DFT results

## ScTiC2 (R-3m), +2% [0001] uniaxial strain, lateral dimensions fixed
SevenNet-l3i5 (machine-learned potential) results
elastic strain energy: 5.335 meV atom⁻¹
σ (uniaxial, tension positive): 7.465 GPa

## TiMo3Al2C2 (P3m1), +2% [0001] uniaxial strain, lateral dimensions fixed
MACE-MPA-0 (machine-learned potential) results
elastic strain energy: 5.304 meV atom⁻¹
σ (uniaxial, tension positive): 6.277 GPa

## α-quartz germanium dioxide
DFT-PBEsol results
density ρ: 4.252 g/cm³
unit cell dimension a: 4.987 Å
lattice constant c: 5.691 Å
measured: density 4.2797 g/cm³ (α-quartz type, 299 K, X-ray density), a = 4.987, c = 5.652 Å (alpha-quartz type, 300 K, diffraction)

## WSeTe, sheet
DFT (LDA) results
calculated E_gap: 1.48 eV

## ZnB4Ge (Pmmm), at 3 GPa
DFT-PBE results
N(E) within ~0.2 eV of EF: 0.201 states/eV per atom

## ordered Hf0.5Zr1.5Cu (P2/m), under +3% shear between [001] and [010]
vdW-DF-cx results
N(E) within ~0.4 eV of EF: 0.663 states/eV per atom
elastic strain energy: 3.488 meV atom⁻¹
shearing stress: 2.044 GPa

## β-tin selenide, under biaxial strain of +1.5% in the (010) plane
rev-vdW-DF2 results
V/N: 27.6 Å3/atom
measured: unstrained SnSe (Fm-3m): volume 27.27 Å³/atom (diffraction)

## GaAlN2 (P3m1), +1.5% biaxial strain in the (11-20) plane, other dimensions held
DFT (LDA) results
hole effective mass (harmonic mean over directions): 0.623 m_e
elastic strain energy: 7.245 meV atom⁻¹
half-trace of the in-plane stress tensor (compression negative): 7.001 GPa

## tungsten ditelluride, freestanding sheet
DFT-r2SCAN results
average in-plane Young's modulus Y2D: 92.09 N/m

## ordered ZnS0.625Se0.375 (P3m1), +2% [1-100] uniaxial strain, lateral dimensions fixed
DFT-r2SCAN results
hole effective mass (harmonic mean over directions): 0.462 m_e
elastic strain energy: 2.857 meV atom⁻¹
σ (uniaxial, tension positive): 2.313 GPa

## CaMnB4C4 (P4/m)
MACE-MPA-0 (machine-learned potential) results
remark: without LO-TO splitting
highest Γ-point phonon frequency: 1276 cm⁻¹

## potassium chloride, under biaxial strain of -1.2% in the (001) plane
DFT-PBEsol results
V/N: 30.1 Å3/atom
measured: unstrained KCl (Fm-3m): volume 31.08 Å³/atom (298 K, diffraction)